Simulation summary

formula, space group, case, theory, remark, result, measured
ordered Hf₀.₇₅Zr₀.₂₅N, "Pm-3m, no. 221", "Mo-on-Zr substitution (MoZr), 1 out of 4", PBE, -, DOS near EF (about ±0.4 eV) 0.318 states/eV per atom, -
Ni2SeS, P-6m2, "(11-20) surface, 3.6 Å film", LDA, -, vacuum work function 4.96 eV, -
TaFeO₄, "P2₁/c, no. 14", -, PBEsol, not the ground state, V/N 11.1 Å³ per atom, -
NiAs, "Cmc2₁, no. 36", -, PBEsol, -, cell length a 10.79 angstrom; unit-cell parameter b 6.223 angstrom; lattice parameter c 4.956 angstrom; crystallographic density Dx 8.002 g/cm³; average nearest-neighbor distance 2.386 angstrom; minimum nearest-neighbour distance 2.384 angstrom, "a = 10.857, b = 6.268, c = 5.034 Å (diffraction, on the paper's own axes); NiAs (nickeline, P63/mmc): density 7.5 g/cm³ (specific gravity of mineral)"
HfSSe, "C2/m, no. 12", "2D sheet, 2 monolayers", LDA, -, EA 5.49 eV, -
4H-Ge, P63/mmc, "(0001) surface, 13.1 Å film, hydrogen-capped", PBE, doubtful: it includes the strain energy of another functional's geometry, surface formation energy with respect to the bulk and H₂ molecules 0.281 J m⁻², -
AlCuCoTi, "P4mm, no. 99", -, SevenNet-0 (machine-learned potential), without LO-TO splitting, ω_max(Γ) 291 1/cm, -
ordered Cd₀.₅Zn₀.₅S, -, "(11-20)-oriented slab, ~8 Å thick, indexed on the ordered crystal's axes, outermost S replaced by Se", HSE06@PBE, -, theoretical smallest valence-to-conduction band gap at the same k-point 3.127 eV, -
TaNb2Sb, Ama2, -, r2SCAN, -, V/N 18.4 Å³ per atom, -
ordered GaTe₀.₅Se₀.₅, "P3m1, no. 156", -, MACE-MPA-0+D3(BJ) (machine-learned potential), -, lowest zone-centre optic mode frequency (negative when imaginary) 22.56 1/cm, -
Al₈Cu₂RhCo, "P422, no. 89", -, PBE, doubtful: it includes the strain energy of another functional's geometry, E_form -0.33 eV/atom, -
wurtzite AlP(10-10) slab, "P6₃mc, no. 186", film thickness 6.7 Å, PBE, -, average nearest-neighbor distance 2.318 angstrom; film thickness (nucleus to nucleus) 4.907 angstrom; minimum nearest-neighbour distance 2.275 angstrom, -
BaCsI₃(100) slab, "Pnma, no. 62", film thickness 9.1 Å, WC, -, ionization energy 5.74 eV, -
W₂TaGe₂Si₄(010) slab, "Cm, no. 8", film thickness 6.9 Å, PBEsol, -, average nearest-neighbor distance 2.562 angstrom; film thickness (nucleus to nucleus) 5.081 angstrom; minimum nearest-neighbour distance 2.492 angstrom, -
AcH₂(111) slab, "Fm-3m, no. 225", film thickness 6.7 Å, LDA, doubtful: it includes the strain energy of another functional's geometry, specific surface energy 0.75 J m⁻², -
ordered Ga₀.₅Al₁.₅O₃, "R3, no. 146", "Cd-on-Ga substitution (CdGa), 1 out of 4", r2SCAN, -, total spin moment ms of the cell 1 Bohr magnetons; largest local spin magnetic moment μ_spin 0.115 Bohr magnetons, -
3R-WS₂, -, "2D sheet, 3 monolayers", LDA, doubtful, EA 3.98 eV, -
ordered PbS₀.₅Se₀.₅, "P4/mmm, no. 123", -, PBEsol, -, cell length a 4.248 angstrom; lattice parameter c 6.004 angstrom, -
Si2CGe, Cm, "neutral Ge vacancy (site 3 of 3), 36-atom cell", LDA, -, mean radial displacement of the defect's first coordination shell (positive outward) -0.342 angstrom; maximum atomic displacement in the host lattice 0.540 angstrom, -
SnHfS₃Se, "P3m1, no. 156", -, PBE+D3(BJ), -, cell length a 3.662 angstrom; lattice parameter c 11.70 angstrom, -
CaPbZrTiO6, Pm, -, PBEsol, -, theoretical electronic band gap 2.83 eV, -
GaAlIn₂O₆, "R3, no. 146", -, PBE, doubtful, hole conductivity effective mass (directional harmonic mean) 2.019 mₑ, -
GeO₂, "R32, no. 155", -, PBE, -, V/N 19.6 Å³ per atom, GeO2 (P42/mnm): volume 9.21 Å³/atom (diffraction)
MoNbSe₄, "P-6m2, no. 187", "neutral Mo vacancy defect (VMo), 24-atom supercell, elemental reference states", PET-OMat-S (machine-learned potential), doubtful: it includes the strain energy of another functional's geometry, defect formation enthalpy ΔHf 4.90 eV, -
1T-HfS₂, "P-3m1, no. 164", "I-on-S substitution (IS), 1-in-18 doping, with +1.6% equibiaxial strain parallel to (0001)", LDA, doubtful: it includes the strain energy of another functional's geometry, substitution energy 0.63 eV, -
Nb2Mo2Se6TeS, P3m1, -, PBE+D3(BJ), doubtful: the cell and its end members may not have kept one structure, mixing enthalpy with respect to P3m1 NbMoSe₃Te and P3m1 NbMoSe₃S 2.412 meV/atom, -
Fe3PdPt3Ni5, Pmmm, "Cu substituting for Ni (site 1 of 3), 20% Cu", PBE, -, DOS near EF (about ±0.4 eV) 0.941 states/eV per atom; spin polarization P close to the Fermi level -51.98 %; total spin moment ms of the cell 12.9 Bohr magnetons; largest local spin magnetic moment μ_spin 3.056 Bohr magnetons, -
Cd2Be2S3Te, P3m1, -, PBE, -, V/N 22.0 Å³ per atom, -
Al₃Ga₂InN₆, "Cm, no. 8", "neutral N vacancy defect (VN) (site 6 of 6), 36-atom supercell, elemental reference states", PBE, -, defect formation enthalpy ΔHf 4.19 eV, -
Hf₃S₅Se, -, "As-on-S substitution (AsS) (site 1 of 2) in a sheet, 5% As doping", PBE, -, theoretical largest spacing between adjacent energy levels near the Fermi level 0.885 eV; theoretical occupied-unoccupied gap 0.000 eV, -
MnSeO₃(100) slab, "Pnma, no. 62", film thickness 12.0 Å, MS2, not the ground state, ionization energy 5.64 eV, -
zinc-blende AlN(110) slab, -, film thickness 6.2 Å, HSE06, -, ionization energy 6.62 eV, "AlN (P63mc): ionisation energy 9.5 eV (air-exposed epitaxial film, unchanged after sputter and anneal, synchrotron ARUPS)"